First-principles data

1. CoTe [P63/mmc]: r2SCAN+rVV10 largest atomic magnetic moment 1.49 μ_B, magnetization 0.00 T, magnitude of the spin polarisation P at the Fermi energy 0.00 %, min(E_non-FM) − EFM -15 meV per magnetic atom
2. Ag2HgSiTe3Se [Cm], (001) surface: r2SCAN+rVV10 surface energy 0.35 J m-2
3. HfTe2 [P-3m1]: G₀W₀@r2SCAN hot-electron lifetime at 2 eV (G0W0) 4.2 fs, inelastic mean free path of electrons at 2 eV from one-shot GW 1.9 nm, inelastic mean free path of electrons at 5 eV from one-shot GW 1.8 nm, inelastic lifetime τ of 2 eV holes in the G0W0 approximation 7.5 fs, G0W0 hole inelastic mean free path at 2 eV 3.6 nm
4. (0001) Hf₂Pt₃Zn surface [P3̄m1]: r²SCAN E_vac − EF 4.63 eV
5. Sr2PtGa [Amm2]: r²SCAN crystal density 6.30 g/cm³, energy relative to the most stable decomposition products 11 meV/atom, cohesive energy Ec 3.76 eV/atom, total DOS at the Fermi energy 0.61 per eV per atom
6. CdLi₂SnTe₄ [I4̄]: r²SCAN maximum directional lattice thermal conductivity at room temperature from the Boltzmann transport equation with r2SCAN 3.47 W/m-K, increase in κL from natural abundance to isotopically pure at room temperature in r2SCAN 1.4 %
7. braunite Mn₇O₁₂Si: r2SCAN+U, at 300 K with vibrations V(300 K) from r2SCAN+U including phonons 10.64 A^3/atom; vs measured: volume 10.33 Å³/atom (diffraction)
8. Mg₂Pr₃Zn₉ [Immm]: r2SCAN+rVV10 compression modulus 70 GPa